When the (001) surface of CuInSiTe4 (I-4) (ending in half a plane of Te over CuIn, from the bulk band edges) is calculated with r2SCAN+rVV10, the electron affinity is 3.5 eV.
When Mg incorporated on the Al sublattice in GaAlO3 (Pna2_1, no. 33) (at (0.19, 0.16, 0.41), Wyckoff 4a) is calculated with r2SCAN with HSE06 band edges (remark: further charges may be stable), the unpaired-electron count n_unp at a net charge of 0 is 1 and the unpaired-electron count n_unp at a net charge of -1 is 0.00.
When the (01-1) facet of CuSeO3 (P-1, no. 2) (outermost layer Se (out of SeO), subsurface O, a half-occupied layer of Cu, O (out of SeO) and O) is calculated with r2SCAN, the μ_loc (topmost Cu atoms) is 0.62 Bohr magnetons.
When a missing O atom in calcium ferrite-type SrIn2O4 (4c site (0.48, 0.25, 0.28), most favorable growth conditions for this defect) is calculated with r2SCAN with HSE06 band edges (remark: further charges may be stable), the E_form at the VBM (q = +2) is -3.88 eV, the E_form at the VBM (q = +1) is -1.34 eV and the E_form at the VBM (q = 0) is 1.41 eV.
We ran r2SCAN on the (100) facet of orthorhombic BaSi2O5 (outermost layer Ba, subsurface 2 O) and found that its change in distance of the outermost Ba atoms from the slab midplane on relaxation is -0.29 angstrom.
We ran r2SCAN on Zr incorporated on the Hf sublattice neighboring a missing Hf atom in o-HfO2 (Pca2_1, no. 29) (remark: Zr_Hf–v_Hf(-4) may not be converged; Zr_Hf–v_Hf can rearrange into a lower defect) and found that its metastable (3−/4−) defect level above the top of the valence band is 1.04 eV.
We ran r2SCAN on the (112) facet of Ag2MgGeS4 (I-4, no. 82) (outermost layer S, subsurface 2 S and, on the other side, outermost layer S, subsurface Ag2MgGe) and found that its mean specific surface energy is 0.58 J/m², its energy of filled surface states above the top of the valence band is 0.49 eV and its average isotropic surface stress (positive = tensile) is 0.0 N/m.
Experiment gives Mo0.25W0.75S2 (alloy, P63/mmc) a band gap of 2.27 eV (1 layer, 300 K, scanning tunnelling spectroscopy). We ran r2SCAN+rVV10 on W3MoS8 (P-6m2, no. 187) and found that its calculated VBM–CBM gap is 0.9 eV.
When Al incorporated on the Zr sublattice neighboring Ge incorporated on the Zr sublattice in m-ZrO2 is calculated with HSE06 (remark: shallow levels aren't counted), the lower limit of the stable charge-state range is -3 e.
We ran r2SCAN on an isolated Au solute atom in full-Heusler Co2MnGa (remark: it replaces Co; with a chemical potential of -0.13 eV for the replaced atom) and found that its solution energy relative to the elemental solute is 0.01 eV.
We ran r2SCAN+rVV10 on the (103) facet of AgCuCdSiTe4 (I-4, no. 82) (outermost layer Te, subsurface Si and, on the other side, outermost layer Ag, subsurface Te) and found that its mean specific surface energy is 0.47 J/m² and its average isotropic surface stress (positive = tensile) is 0.6 N/m.
We ran r2SCAN on the (001) facet of Tb2Al3Si2 (C2/m, no. 12) (outermost layer a half-occupied layer of Al, subsurface Al and Tb) and found that its azimuthally averaged tensile surface stress is 0.2 N/m.
We ran r2SCAN with HSE06 band edges on a Hf self-interstitial in Hf2ON2 (P1, no. 1) (remark: further charges may be stable) and found that its unpaired-electron count n_unp at a net charge of +4 is 0.00, its unpaired-electron count n_unp at a net charge of +3 is 1, its unpaired-electron count n_unp at a net charge of +2 is 0.00, its unpaired-electron count n_unp at a net charge of +1 is 1, its unpaired-electron count n_unp at a net charge of -2 is 0.00 and its unpaired-electron count n_unp at a net charge of -3 is 1.
We ran r2SCAN+rVV10 on the (001) facet of KGdGeS4 (P2_1, no. 4) (outermost layer K, subsurface S) and found that its μ_loc (topmost Gd atoms) is 6.98 Bohr magnetons.
We ran HSE06 on a vacancy of Sb next to interstitial H in zinc-blende GaSb (F-43m) (remark: v_Sb–H_i(-1) can rearrange into a lower defect; v_Sb–H_i can rearrange into a lower defect; v_Sb(-1) can rearrange into a lower defect; v_Sb can rearrange into a lower defect; the host may rearrange around H_i(-1)) and found that its association energy (n-type limit, EF = Ec, positive if bound) is 1.31 eV.
We ran r2SCAN with HSE06 band edges on O incorporated on the F sublattice in YF3 (P6_3/m, no. 176) and found that its unpaired-electron count n_unp at a net charge of +2 is 1, its unpaired-electron count n_unp at a net charge of +1 is 0.00, its unpaired-electron count n_unp at a net charge of 0 is 1 and its unpaired-electron count n_unp at a net charge of -1 is 0.00.
We ran r2SCAN on the (100) surface of BiMgO(AsO4) (P-1) (ending in BiO over O, from the bulk band edges) and found that its electron affinity is 2.2 eV.
We ran r2SCAN+rVV10 with HSE06 band edges on Co incorporated on the Mg sublattice in BaMgBiF (P4/nmm, no. 129) and found that its no-phonon line energy for electron trapping by the defect in charge state 0 is 0.86 eV, its Franck–Condon shift for electron capture at charge 0 is 0.35 eV, its average phonon energy ⟨ħω⟩ for electron trapping at a defect of charge 0 is 10 meV, its Huang–Rhys factor (lower bound) for electron capture in the 0 charge state is 34.9, its classical barrier for nonradiative electron capture in the 0 charge state is 0.19 eV and its luminescence band maximum for radiative capture of an electron by the defect with charge 0 is 0.51 eV.
We ran r2SCAN+rVV10 on the (20-1) facet of Cd(H2PO3)2·H2O (P-1, no. 2) (outermost layer O (out of HO), subsurface H (out of HO) and CdH2PO3, from the bulk band edges) and found that its electron affinity is 2.2 eV.
We ran HSE06 on the (013) facet of BaSm2CoO5 (Immm, no. 71) (outermost layer O, subsurface O and Sm, from the bulk band edges) (remark: 4f levels left out) and found that its electron affinity is 1.4 eV.
We ran r2SCAN on Nb2FeNi3 (P63/mmc) and found that its magnetic moment per atom is 0.7 μB per atom.
When C15H12N6O3Zn (P-1, no. 2) is calculated with r2SCAN+rVV10, the energy of exfoliation is 17.0 meV/Å², the exfoliation energy E_exf is 33 meV atom⁻¹, the monolayer ionization energy is 5.10 eV and the monolayer electron affinity is 1.96 eV.
When the (011) facet of BaMn2O3 (Immm, no. 71) (outermost layer a half-occupied layer of Ba, subsurface O) is calculated with r2SCAN+U, the E_CBM − ESS (lowest unoccupied surface state) is 0.36 eV and the azimuthally averaged tensile surface stress is 1.4 N/m.
We ran HSE06 on a S self-interstitial in 2H-ZnS and found that its (2+/+) defect level above the top of the valence band is 0.16 eV, its (2+/+) defect level below the bottom of the conduction band is 3.27 eV, its (+/0) defect level above the top of the valence band is 0.58 eV, its (+/0) defect level below the bottom of the conduction band is 2.86 eV, its (0/2−) defect level above the top of the valence band is 3.18 eV and its (0/2−) defect level below the bottom of the conduction band is 0.26 eV.